According to SevenNet-0 (machine-learned potential), Al8Mo3 (space group C2/m) (-2% strain applied along the [010] axis) (remark: doubtful: it relaxed to a cell whose proportions differ from the given one's by over 8%) has a mean atomic volume of 15 Å³ per atom.
According to PET-OMat-S (machine-learned potential), Ba2SbVO6 (space group Amm2) has a mean atomic volume of 25 Å³ per atom.
At the RPBE level, InAl3 (space group I4/mmm) shows a mean atomic volume of 20 Å³ per atom.
At the DFT-PBEsol level, Li2AlBZrO6 (space group R3m) shows a mean atomic volume of 12 Å³ per atom.
According to PBE+D3(BJ), ReW3S4Se4 (space group P3m1) ((0001) plane strained biaxially by +1%) has a mean atomic volume of 19 Å³ per atom.
According to DFT (LDA), HfZrO4 (space group I-4m2) has a mean atomic volume of 14 Å³ per atom.
Experiment gives NiAl (Pm-3m) a volume of 11.96 Å³/atom (diffraction). At the DFT-PBEsol level, β-NiAl shows a mean atomic volume of 12 Å³ per atom.
According to DFT (r2SCAN), Ru2NbTa (space group P4/mmm) has a mean atomic volume of 16 Å³ per atom.
At the DFT-PBEsol level, Ge3Si5 (space group Amm2) shows a mean atomic volume of 21 Å³ per atom.
Experimentally, unstrained Au2Ti (I4/mmm) has a volume of 16.74 Å³/atom (diffraction). At the MACE-MPA-0 (machine-learned potential) level, Au2Ti (space group I4/mmm) ((001) plane strained biaxially by +1.6%) shows a mean atomic volume of 18 Å³ per atom.
At the DFT-PBEsol level, ZrErC4 (space group Pmmm) shows a mean atomic volume of 10 Å³ per atom.
In experiments on SnO2 (P42/mnm), the volume is 11.92 Å³/atom (diffraction). At the PET-OMAD-S+D3(BJ) (machine-learned potential) level, SnO2 (space group P6222) shows a mean atomic volume of 22 Å³ per atom.
According to GFN1-xTB (tight binding), Ni8GeSi7 (space group Pm) ((100) plane strained biaxially by +2%) (remark: doubtful: it relaxed to a cell whose proportions differ from the given one's by over 8%) has a mean atomic volume of 14 Å³ per atom.
According to PBE+D3(BJ), MoWS2Se2 (space group P-3m1) has a mean atomic volume of 19 Å³ per atom.
According to MACE-MPA-0 (machine-learned potential), Ge5Si (space group P3m1) (+1.5% biaxial strain in the (11-20) plane) has a mean atomic volume of 23 Å³ per atom.
At the PET-OMat-S (machine-learned potential) level, GaIn2As3 (space group Cm) (ordered, space group Cm) shows a mean atomic volume of 28 Å³ per atom.
According to MACE-MPA-0 (machine-learned potential), GaIn3P4 (space group Amm2) (ordered, space group Amm2) has a mean atomic volume of 25 Å³ per atom.
At the rev-vdW-DF2 level, Zr4S5SeTe2 (space group P3m1) (at 2 GPa) shows a mean atomic volume of 23 Å³ per atom.
According to DFT-PBEsol, Cu4ClI3 (space group Cm) (external pressure of 0.5 GPa) has a mean atomic volume of 24 Å³ per atom.
According to Stillinger-Weber (force field), Zn2Hg2CdS5 (space group Imm2) ((010) plane strained biaxially by -0.75%) has a mean atomic volume of 23 Å³ per atom.
At the DFT-PBE level, rock-salt HfC (space group Fm-3m) (-0.5% biaxial strain in the (001) plane) shows a mean atomic volume of 12 Å³ per atom.
According to DFT-PBEsol, AlNiLa2O6 (space group P4/mmm) has a mean atomic volume of 11 Å³ per atom.
According to DFT (r2SCAN), InAlSc2Y2N6 (space group P2/m) ((001) plane strained biaxially by -4.5%) has a mean atomic volume of 11 Å³ per atom.
At the GFN1-xTB (tight binding) level, MoWS4 (space group P-6m2) ((0001) plane strained biaxially by +0.5%) (remark: doubtful: it relaxed to a cell whose proportions differ from the given one's by over 8%) shows a mean atomic volume of 17 Å³ per atom.
At the DFT-PBEsol level, W2NbTa2C5 (space group R-3m) (external pressure of 2.5 GPa) shows a mean atomic volume of 11 Å³ per atom.
At the revPBE level, wurtzite SiGe (space group P63mc) shows a mean atomic volume of 22 Å³ per atom.
At the PET-MAD-S 1.6 (machine-learned potential) level, InHfBaSi2 (space group Cmmm) (external pressure of 1 GPa) shows a mean atomic volume of 24 Å³ per atom.
At the rSCAN level, SnZnN2 (space group P3m1) shows a mean atomic volume of 14 Å³ per atom.
As measured, unstrained ZnSe (P63mc) has a volume of 22.39 Å³/atom (diffraction). According to DFT-PBE, 2H-ZnSe (+1% strain applied along the [0001] axis) has a mean atomic volume of 24 Å³ per atom.
Experimentally, NbN (P-6m2) has a volume of 10.44 Å³/atom (diffraction). According to DFT-PBE, WC-type NbN has a mean atomic volume of 11 Å³ per atom.
At the DFT (r2SCAN) level, Cd2SSe (space group R-3m) shows a mean atomic volume of 22 Å³ per atom.
In experiments on TiN (Fm-3m), the volume is 9.51 Å³/atom (diffraction). At the PBE+rVV10L level, rock-salt TiN shows a mean atomic volume of 10 Å³ per atom.